formula, symmetry, system, lab value, functional, remark, maximum zone-center phonon frequency (no LO-TO splitting) [cm⁻¹]
Al₂NP, P3m1, -, -, DFT-PBEsol, without LO-TO splitting, 639
NbAs, I4₁md, constrained to the NbP lattice, "unstrained NbAs (non-centrosymmetric body-centred tetragonal (NbAs type), I41md): highest zone-centre phonon = 268.2 cm⁻¹ (single crystal, 300 K, polarized micro-Raman)", SevenNet-0 (machine-learned potential), without LO-TO splitting, 282
Cd₂HgSe₃, I4̄m2, -, -, DFT-PBEsol, without LO-TO splitting, 182
β-quartz SiO₂, -, +1.5% isotropic strain within the (0001) plane, "unstrained SiO2 (rutile (stishovite), P42/mnm): highest zone-centre phonon = 967 cm⁻¹ (Raman scattering)", DFT-PBE, without LO-TO splitting, 1147
ZnO, F4̄3m, -, "ZnO (P63mc): highest zone-centre phonon = 551.7 cm⁻¹ (single crystal, 10 K, inelastic neutron scattering)", Tersoff (force field), without LO-TO splitting, 661
BiIn2GaO6, R3, -, -, MACE-MPA-0+D3(BJ) (machine-learned potential), without LO-TO splitting, 608
InTe, I4/mcm, -, -, DFT-PBE, without LO-TO splitting, 176
LaB₂, P6/mmm, +1.5% isotropic strain within the (112̄0) plane, -, PET-MAD-S 1.6 (machine-learned potential), without LO-TO splitting, 563
beta-TaRu, -, -, -, DFT-PBEsol, without LO-TO splitting, 144
Sn₂GeSi, Pmm2, -2% isotropic strain within the (001) plane, -, GFN1-xTB (tight binding), without LO-TO splitting, 350
Cd2Hg2SSeTe2, Pmm2, -, -, PET-OMat-S (machine-learned potential), without LO-TO splitting, 239
Ga₂TeSe, P6̄m2, +2.4% isotropic strain within the (0001) plane, -, PET-OMat-S+D3(BJ) (machine-learned potential), without LO-TO splitting, 281
FeSn₂, P4/mmm, -, -, MACE-MPA-0 (machine-learned potential), without LO-TO splitting, 175
wurtzite InN, P63mc, -, "InN (F-43m): highest zone-centre phonon = 457 cm⁻¹ (film, Raman scattering)", DFT-PBE, without LO-TO splitting, 538
ZrS2, -, "sheet, on the lattice of ZrSe2", -, MACE-MPA-0 (machine-learned potential), without LO-TO splitting, 287
FeAu₂Ni₄, R3̄m, -, -, EAM (force field), without LO-TO splitting, 285
Ge₉Si₅, R3m, -, -, Tersoff (force field), without LO-TO splitting, 501
Li3Sb, Fm-3m, -, -, DFT-PBE, without LO-TO splitting, 332
GaP, P6₃/mmc, -, "GaP (F-43m): highest zone-centre phonon = 366 cm⁻¹ (300 K, infrared reflectivity)", rev-vdW-DF2, without LO-TO splitting, 437
cubic SrHfO3, Pm-3m, -, -, DFT-PBEsol, without LO-TO splitting, 597
TiW, P2₁/m, +0.5% isotropic strain within the (001) plane, -, PET-MAD-S 1.6 (machine-learned potential), without LO-TO splitting, 251
LiCaAgAl, F4̄3m, under an applied pressure of 5 GPa, -, DFT-PBE, without LO-TO splitting, 335
PbCd₂SSe₂, P3̄m1, +1.2% isotropic strain within the (0001) plane, -, PET-MAD-S 1.6 (machine-learned potential), without LO-TO splitting, 216
B2 WMo, Pm3̄m, -, -, PET-OMat-S (machine-learned potential), without LO-TO splitting, 176
W₂SSe₃, P6̄m2, -, -, PBE+D3(BJ), without LO-TO splitting, 413
Cd₂Sn₃O₈, C2/m, -, -, MACE-MPA-0 (machine-learned potential), without LO-TO splitting, 609
HfZr₂TaN₄, P3m1, -, -, PET-OMAD-S (machine-learned potential), without LO-TO splitting, 654
HfZrCrN₃, I4mm, -, -, MACE-MPA-0 (machine-learned potential), without LO-TO splitting, 582
SiGe₅, I4̄m2, under an applied pressure of 3 GPa, -, DFT-PBEsol, without LO-TO splitting, 408
Cd₂SeTe, R3m, -, -, vdW-DF2, without LO-TO splitting, 155
Ge₃Si₅, Cmm2, uniaxially strained by +0.8% along [010], -, Tersoff (force field), without LO-TO splitting, 514
PdFe, Pm-3m, -, -, DFT-PBEsol, not the ground state; without LO-TO splitting, 185